HSE06 gives Mn2GeCl6 (C2/m) (spins parallel) a calculated band gap of 4.62 eV.
PET-OMAD-S (machine-learned potential) predicts that La4As2SbBi (P2/m) has a lowest optical phonon at the zone centre (negative if imaginary) of 36.82 cm⁻¹.
PBEsol gives chalcopyrite CuBS2 (ε_biax = -0.8% in the (100) plane) a calculated smallest direct gap of 1.565 eV. In the lab, unstrained CuBS2 (I-42d) shows a band gap of 3.61 eV (powder, UV-Vis diffuse reflectance).
r²SCANh gives Pb2CdBeS4 (P3m1) (on the lattice of Pb2CdBeSe4) a calculated band gap of 1.76 eV.
PBEsol predicts that MgPd2 (Pnma) has a density of states within about 0.4 eV of the Fermi level of 0.396 states/eV per atom.
r²SCAN predicts that RbTaCl6 (C2/m) has a mean distance from the Ta site to its 6 nearest neighbours of 2.358 Å.
HSE06 gives Pd3FePt4 (P4/mmm) a formation energy of -0.21 eV per atom.
r²SCAN predicts that Cd3SbI3 (Pm) has a volume of 41.6 Å³ per atom.
r²SCAN+rVV10 predicts that Mg4Ir8Al3Si (Pm-3m) (remark: doubtful) has a density of states within about 0.4 eV of the Fermi level of 0.227 states/eV per atom.
HSE12 gives TiZr2C2 (Immm) (ε_biax = +1% in the (001) plane) a density of states within about 0.2 eV of the Fermi level of 0.356 states/eV per atom, an energy relative to the unstrained cell of 3.925 meV/atom and a mean in-plane stress, positive in tension of 4.298 GPa.
r²SCAN predicts that OsTe2Br12 (C2/m) has a net magnetic moment of 0.13 μB per atom.
PBEsol gives Ba3SrRh2O9 (P-3m1) (pressurized to 1.5 GPa) a net magnetic moment of 0.27 μB per atom.
SevenNet-l3i5+D3(BJ) (machine-learned potential) gives SbIn3Se6 (P21/m) a volume of 26.2 Å³ per atom.
GAM gives Sn5SSe3Te (I4mm) (pressurized to 0.5 GPa) a volume of 31.8 Å³ per atom.
HSE06 gives La2Te2HF (P-6m2) an elastic constant C33 of 115.6 GPa, an elastic constant C44 of 46.48 GPa, a Poisson's ratio (Hill average) of 0.240, a longitudinal speed of sound in a polycrystal of 4.386 km/s, a transverse speed of sound in a polycrystal of 2.566 km/s and an elastic Debye temperature of 296.0 K.
HSE06 gives V2GaC (R-3m) a density of states within about 0.2 eV of the Fermi level of 0.426 states/eV per atom and a mean Fermi velocity of 4.383 10⁵ m/s.
r²SCAN gives Ba4TiRuO8 (Cmmm) (lattice fixed to that of Sr4TiRuO8) a largest spin moment on one atom of 1.381 μB.
PBEsol predicts that CaSbAsO6 (P312) has a formation energy of -1.89 eV per atom.
r²SCAN+rVV10 predicts that TiZrTaSe6 (P3m1) has a bulk modulus of 38 GPa.
LDA gives C12H4I4O2S4 (P-1) a volume of 15.2 Å³ per atom. Experiment gives C12H4I4O2S4 (P-1) a volume of 17.76 Å³/atom (300 K, diffraction).
LDA predicts that UFeS3 (Cmcm) (+0.8% uniaxial strain along [001]) has a volume of 15.5 Å³ per atom.
r²SCAN gives Ba2Zn7Cd (P-4m2) (+2% uniaxial deformation along [110], cell otherwise fixed) a mean distance to the nearest neighbour of 2.837 Å, a shortest distance from Ba to its first shell of neighbours of 3.485 Å and a longest distance from Ba to its first shell of neighbours of 3.935 Å.
MACE-MPA-0 (machine-learned potential) predicts that CsZnF3 (Pm-3m) has a volume of 15.8 Å³ per atom.
PBEsol predicts that CaMg2AsSb (P3m1) has a bulk modulus of 47 GPa.